r2SCAN, of the electrons alone, at long wavelengths run on Rb₂UHfO₆ (P4/mmm) finished: RI = 2.183, optical anisotropy Δn = 0.048
r2SCAN, of the electrons alone, at long wavelengths run on NaBiTi₂O₆ (P1) finished: RI = 2.415, optical anisotropy Δn = 0.108; vs observed: NaBiTi2O6 (alloy, R3c): refractive index = 2.321 (film, transmission fringes)
r2SCAN, of the electrons alone, at long wavelengths run on Ruddlesden-Popper Sr2ZrO4 (I4/mmm) finished: RI = 1.970, optical anisotropy Δn = 0.025
r2SCAN, of the electrons alone run on In₂TiO₅ (Imm2) finished: RI = 2.034, optical anisotropy Δn = 0.199
r2SCAN, of the electrons alone, at long wavelengths run on Ga₂O₃ (P2₁) finished: RI = 1.970, optical anisotropy Δn = 0.029; vs observed: Ga2O3 (β, C2/m): refractive index = 1.89
r2SCAN, of the electrons alone, at long wavelengths run on YOBr (P4/nmm) finished: RI = 1.944, optical anisotropy Δn = 0.169
r2SCAN, of the electrons alone, at long wavelengths run on NbSbO₄ (C2/c) finished: RI = 2.459, optical anisotropy Δn = 0.291; vs observed: NbSbO4 (stibiocolumbite, Pna21): refractive index = 2.44 (at 589 nm, middle principal value)
r2SCAN, of the electrons alone run on CsAgZrSe3 (Cmcm) finished: RI = 2.851, optical anisotropy Δn = 0.924
r2SCAN, of the electrons alone, at long wavelengths run on CsNaTiO₃ (Cmcm) finished: RI = 1.849, optical anisotropy Δn = 0.212
HSE06, of the electrons alone, at long wavelengths run on LiSiBO₄ (I-4) finished: RI = 1.600, optical anisotropy Δn = 0.009
r2SCAN, of the electrons alone, at long wavelengths run on Y₃GaS₆ (Cmc2₁) finished: RI = 2.439, optical anisotropy Δn = 0.061
r2SCAN, of the electrons alone, at long wavelengths run on TlInSe₂ (P6₃/mmc) finished: RI = 3.260, optical anisotropy Δn = 0.463; vs observed: TlInSe2 (I4/mcm): refractive index = 3.26 (at 1150 nm, along c, Sellmeier fit to earlier ellipsometry data)
r2SCAN, of the electrons alone, at long wavelengths run on SrF2 (Pnma) finished: RI = 1.520, optical anisotropy Δn = 0.004; vs observed: refractive index = 1.482 (PbCl2 type, at 589 nm)
r2SCAN, of the electrons alone run on Na₂TlAs (Fm-3m) finished: RI = 5.374, optical anisotropy Δn = 0.000
r2SCAN, of the electrons alone, at long wavelengths run on HgV₂O₆ (C2/m) finished: RI = 2.233, optical anisotropy Δn = 0.235
r2SCAN, of the electrons alone, at long wavelengths run on NaTaO₃ (R3m) finished: RI = 2.137, optical anisotropy Δn = 0.015
r2SCAN, of the electrons alone, at long wavelengths run on Pb(BF₄)F (Cm) finished: RI = 1.561, optical anisotropy Δn = 0.150
r2SCAN, of the electrons alone, at long wavelengths run on MgAl₂Se₄ (R-3m) finished: RI = 2.252, optical anisotropy Δn = 0.116
r2SCAN, of the electrons alone, at long wavelengths run on HoCuSnCl₆ (P3) finished: RI = 1.831, optical anisotropy Δn = 0.269
r2SCAN, of the electrons alone, at long wavelengths run on K3Ag2Cl5 (Imm2) finished: RI = 1.686, optical anisotropy Δn = 0.057
r2SCAN, of the electrons alone, at long wavelengths run on ordered K₀.₅Na₀.₅BO₂ (R32) finished: RI = 1.530, optical anisotropy Δn = 0.105
r2SCAN, of the electrons alone, at long wavelengths run on BaGeTe2 (R-3m) finished: RI = 3.324, optical anisotropy Δn = 0.458
r2SCAN, of the electrons alone run on KCuTe (P6₃/mmc) finished: RI = 2.553
r2SCAN, of the electrons alone, at long wavelengths run on NaSi₂BO₆ (I4₁/a) finished: RI = 1.546, optical anisotropy Δn = 0.009
r2SCAN, of the electrons alone, at long wavelengths run on 2H-CuScO₂ finished: RI = 2.350, optical anisotropy Δn = 0.189
r2SCAN, of the electrons alone, at long wavelengths run on double perovskite La₂MgTiO₆ finished: RI = 2.193, optical anisotropy Δn = 0.033
r2SCAN, of the electrons alone, at long wavelengths run on CaAl2Si2O8 (P21) finished: RI = 1.576, optical anisotropy Δn = 0.034; vs observed: refractive index = 1.578 (svyatoslavite, at 589 nm, middle principal value); CaAl2Si2O8 (anorthite, P-1): size of the birefringence = 0.013 (single crystal, at 589 nm)
r2SCAN, of the electrons alone, at long wavelengths run on Na₃Li₂IO₆ (C2/m) finished: RI = 1.647, optical anisotropy Δn = 0.036
r2SCAN, of the electrons alone, at long wavelengths run on ordered Cd₀.₅Zn₀.₅Se₂C₂N₂ (P1) finished: RI = 1.761, optical anisotropy Δn = 0.282
r2SCAN, of the electrons alone, at long wavelengths run on Na₃BN₂ (P4₂/mnm) finished: RI = 1.774, optical anisotropy Δn = 0.064
r2SCAN, of the electrons alone run on KAuS (Pmma) finished: RI = 2.147
r2SCAN, of the electrons alone, at long wavelengths run on IrSbAs (P2₁/c) finished: RI = 4.356, optical anisotropy Δn = 0.358